compound; symmetry; case; experiment; functional; remark; result
ordered In₀.₇₅Ga₀.₂₅AlO₃; R3; -; -; GGA-PBEsol; -; "lattice constant a 5.082 Å; lattice constant c 26.70 Å; density ρ 5.958 g cm⁻³; average nearest-neighbour interatomic distance 1.922 Å; shortest bond length from O to its first coordination sphere 1.872 Å; maximum distance from O to its first-shell neighbors 2.262 Å"
In3GaP4; Cm; +0.5% biaxial strain in the (100) plane; -; GGA-PBE; -; "lattice constant a 15.31 Å; b 4.143 Å; lattice constant c 7.185 Å; density ρ 4.435 g cm⁻³; average nearest-neighbour interatomic distance 2.491 Å; shortest bond length from In to its first coordination sphere 2.540 Å"
Bi4SeS; Pc; -; -; GGA-PBEsol; -; "lattice constant a 7.267 Å; b 11.81 Å; lattice constant c 4.110 Å; density ρ 9.285 g cm⁻³; average nearest-neighbour interatomic distance 2.812 Å; lattice angle β of the conventional cell 106.3 °"
ordered GaP₀.₂As₀.₄Sb₀.₄; R3m; pressure: 3 GPa; -; GGA-PBE; -; "lattice constant a 4.094 Å; lattice constant c 50.30 Å; density ρ 5.273 g cm⁻³; average nearest-neighbour interatomic distance 2.459 Å; shortest bond length from As to its first coordination sphere 2.444 Å; maximum distance from As to its first-shell neighbors 2.490 Å"
ZnV2O6; C2; +0.5% uniaxial strain along [001]; unstrained ZnV2O6 (C2): density = 4350 kg/m³; GGA-PBEsol; -; "lattice constant a 9.814 Å; b 3.599 Å; lattice constant c 6.767 Å; density ρ 3.683 g cm⁻³; average nearest-neighbour interatomic distance 1.737 Å; shortest bond length from V to its first coordination sphere 1.658 Å"
ordered MgSn₀.₅Si₀.₅N₂; I4̄; +0.8% uniaxial strain parallel to [001]; -; GGA-PBE; -; "lattice constant a 4.728 Å; lattice constant c 8.959 Å; density ρ 4.170 g cm⁻³; average nearest-neighbour interatomic distance 1.899 Å; shortest bond length from Mg to its first coordination sphere 2.091 Å; maximum distance from Mg to its first-shell neighbors 2.132 Å"
CMoNbSi; R3m; (112̄0) in-plane biaxial strain of -2.4%; -; r²SCAN; -; "lattice constant a 3.099 Å; lattice constant c 18.81 Å; density ρ 7.100 g cm⁻³; average nearest-neighbour interatomic distance 2.230 Å; shortest bond length from C to its first coordination sphere 2.085 Å; maximum distance from C to its first-shell neighbors 2.179 Å"
CoMoSi; P6̄2m; -; -; GGA-PBE; -; "lattice constant a 6.031 Å; lattice constant c 3.625 Å; density ρ 7.984 g cm⁻³; average nearest-neighbour interatomic distance 2.379 Å; shortest bond length from Mo to its first coordination sphere 2.508 Å; maximum distance from Mo to its first-shell neighbors 3.141 Å"
AlBN₂; P6̄m2; -; -; rev-vdW-DF2; -; "lattice constant a 2.874 Å; lattice constant c 7.422 Å; density ρ 2.059 g cm⁻³; average nearest-neighbour interatomic distance 1.659 Å"
Ba4Mg2In2Si3Ge; Fmm2; +0.5% uniaxial strain along [001]; -; GGA-PBEsol; -; "lattice constant a 9.129 Å; b 9.868 Å; lattice constant c 15.91 Å; density ρ 4.563 g cm⁻³; average nearest-neighbour interatomic distance 2.944 Å; shortest bond length from Ba to its first coordination sphere 3.581 Å"
BiClCuSb; R3m; pressure: 1 GPa; -; GGA-PBE; -; "lattice constant a 4.069 Å; lattice constant c 25.45 Å; density ρ 5.866 g cm⁻³; average nearest-neighbour interatomic distance 2.581 Å"
cubic diamond (C); -; pressure: 6 GPa; "C (cubic (diamond), Fd-3m) at ambient pressure: a = 3.568 Å; C (diamond, Fd-3m) at ambient pressure: density = 3.5 g/cm³ (CVD)"; r²SCAN; -; "lattice constant a 3.548 Å; density ρ 3.573 g cm⁻³; average nearest-neighbour interatomic distance 1.536 Å; shortest bond length from C to its first coordination sphere 1.536 Å; maximum distance from C to its first-shell neighbors 1.536 Å; dilatation ΔV/V -1.294 %"
Fe3CoNi8; P2/m; +2.25% uniaxial strain along [001]; -; GGA-PBE; -; "lattice constant a 5.041 Å; b 3.482 Å; lattice constant c 8.084 Å; density ρ 8.594 g cm⁻³; average nearest-neighbour interatomic distance 2.491 Å; shortest bond length from Fe to its first coordination sphere 2.487 Å"
Al6Se5S; -; sheet; -; GGA-PBEsol; -; "lattice constant a 6.393 Å; average nearest-neighbour interatomic distance 2.406 Å; thickness between the outermost atoms 4.979 Å; shortest bond length from S to its first coordination sphere 2.327 Å; maximum distance from S to its first-shell neighbors 2.327 Å"
Ga₂O₅Si; Pnma; (010) in-plane biaxial strain of -1%; -; GGA-PBE; -; "lattice constant a 7.943 Å; b 6.026 Å; lattice constant c 7.727 Å; density ρ 4.445 g cm⁻³; average nearest-neighbour interatomic distance 1.718 Å; shortest bond length from Ga to its first coordination sphere 1.801 Å"
DyCo2AsP; Cmcm; -; -; GGA-PBE; -; "lattice constant a 3.935 Å; b 11.67 Å; lattice constant c 6.904 Å"
GeSi₃Sn₂; Imm2; (001) in-plane biaxial strain of -2%; -; r²SCAN; -; "lattice constant a 4.018 Å; b 4.046 Å; lattice constant c 17.97 Å; density ρ 4.483 g cm⁻³; average nearest-neighbour interatomic distance 2.459 Å; shortest bond length from Sn to its first coordination sphere 2.554 Å"
AgIn₆Ni₃; P3m1; (112̄0) in-plane biaxial strain of -2.4%; -; GGA-PBEsol; -; "lattice constant a 4.382 Å; lattice constant c 10.50 Å; density ρ 9.047 g cm⁻³; average nearest-neighbour interatomic distance 2.572 Å; shortest bond length from Ag to its first coordination sphere 2.723 Å; maximum distance from Ag to its first-shell neighbors 3.028 Å"
ordered In₀.₂₅Al₀.₇₅As; R3m; (0001) in-plane biaxial strain of -0.8%; -; GGA-PBE; -; "lattice constant a 4.097 Å; lattice constant c 40.70 Å; density ρ 4.170 g cm⁻³; average nearest-neighbour interatomic distance 2.495 Å; shortest bond length from In to its first coordination sphere 2.590 Å; maximum distance from In to its first-shell neighbors 2.666 Å"
GaAlB2N4; P3m1; -; -; PBE+D3(BJ); -; "lattice constant a 2.612 Å; lattice constant c 13.75 Å; density ρ 3.566 g cm⁻³; average nearest-neighbour interatomic distance 1.749 Å; shortest bond length from N to its first coordination sphere 1.508 Å; maximum distance from N to its first-shell neighbors 2.104 Å"
Al₆Cu₅Pt; Pmmm; -; -; r²SCAN; doubtful: the k-mesh, or the interpolation on it, may be too coarse; "lattice constant a 3.158 Å; b 5.960 Å; lattice constant c 8.428 Å"
HfN₃Zr₂; P3̄m1; (0001) in-plane biaxial strain of -3%; -; GGA-PBEsol; -; "lattice constant a 3.105 Å; lattice constant c 8.077 Å; density ρ 9.924 g cm⁻³; average nearest-neighbour interatomic distance 2.226 Å; shortest bond length from N to its first coordination sphere 2.209 Å; maximum distance from N to its first-shell neighbors 2.274 Å"
SiGe; R3m; -0.5% biaxial strain in the (0001) plane; -; GGA-PBEsol; -; "lattice constant a 7.796 Å; lattice constant c 9.624 Å; density ρ 3.961 g cm⁻³; average nearest-neighbour interatomic distance 2.375 Å; shortest bond length from Si to its first coordination sphere 2.358 Å; maximum distance from Si to its first-shell neighbors 2.398 Å"
GaTe₂Tl; I4/mcm; -3% uniaxial strain parallel to [001]; unstrained GaTe2Tl (I4/mcm): a = 8.429 Å; GGA-PBEsol; -; "lattice constant a 8.425 Å; lattice constant c 6.563 Å; density ρ 7.547 g cm⁻³; average nearest-neighbour interatomic distance 2.805 Å; shortest bond length from Te to its first coordination sphere 2.647 Å; maximum distance from Te to its first-shell neighbors 2.647 Å"